DFT results

Formula, Space group, Case, Theory, Remark, Result, lab value
1T'-molybdenum ditelluride, -, +1% uniaxial strain along [010], r2SCAN+D3(BJ), -, lattice constant a 6.317 Å; b-axis lattice constant 3.529 Å; unit-cell parameter c 13.86 Å; density ρ 7.556 g/cm3; avg. NN distance rNN 2.735 Å; d_min(Te–first shell) 2.698 Å, "MoTe2 (P21/m): a = 6.313, b = 3.471, c = 13.805 Å (powder XRD, on the paper's own axes); unstrained MoTe2 (β, monoclinic, P21/m): density = 7.67 g/cm³"
PdNiSi2, Pmn21, -, DFT-PBE, -, average volume per atom 13.7 Å³/atom, -
In2GaN3, No. 8, -1.5% biaxial strain in the (010) plane, GFN1-xTB (tight binding), -, total energy per atom referenced to zero strain 3.314 meV atom⁻¹; average of the two in-plane principal stresses (tension taken as positive) -2.276 GPa, -
W2Ag, No. 69, +0.75% uniaxial strain along [100], PBE+SOC, -, calculated band gap Eg 0.00 eV, -
Sc3InN4, No. 65, "+2.4% biaxial strain in the (001) plane, other dimensions held", DFT-PBEsol, -, calculated band gap Eg 0.66 eV, -
Sn3N4 (tin(IV) nitride), No. 159, -, PET-OMAD-S (machine-learned potential), without LO-TO splitting, maximum zone-center phonon frequency (no LO-TO splitting) 757 cm-1, -
MgCdS2, No. 166, "+1.5% biaxial strain in the (0001) plane, other dimensions held", TASK, -, average electron effective mass 0.35 m0, -
LiAgCl2, R-3m, -0.8% uniaxial strain along [1-100], DFT-PBEsol, -, average volume per atom 18.4 Å³/atom, -
YSc2In3N6, No. 156, -, PET-OMAD-S (machine-learned potential), -, lowest Γ-point phonon frequency excluding acoustic modes (imaginary reported as negative) 66.56 cm-1, -
SrSnO2, No. 99, -, r2SCAN+rVV10, -, average electron effective mass 0.50 m0, -
CuGaTe2, R3m, on the lattice of CuAlTe2, RPBE, -, density of states within about 0.2 eV of the Fermi energy 0.174 states/eV per atom; ⟨vF⟩ 4.122 10⁵ m/s, -
AlAs (aluminum arsenide), -, -, DFT (LDA), -, one-third of the trace of the high-frequency dielectric tensor 9.817; mean long-wavelength refractive index 3.133; birefringence (ne − no) 0.000, "electronic permittivity = 8.16 (300 K), refractive index = 3.18 (near the band-gap wavelength)"
Ga2AlPAs2, No. 44, +1.2% uniaxial strain along [001], GFN1-xTB (tight binding), -, average volume per atom 22.8 Å³/atom, -
EuCdTi2O6, Fm-3m, at 12 GPa, PET-OMat-S (machine-learned potential), -, average volume per atom 11.3 Å³/atom, -
MgZnTe2, No. 115, -, LAK, -, calculated band gap Eg 2.39 eV, -
Ba3Zr2Te7, No. 139, -, SevenNet-l3i5 (machine-learned potential), without LO-TO splitting, maximum zone-center phonon frequency (no LO-TO splitting) 186 cm-1, -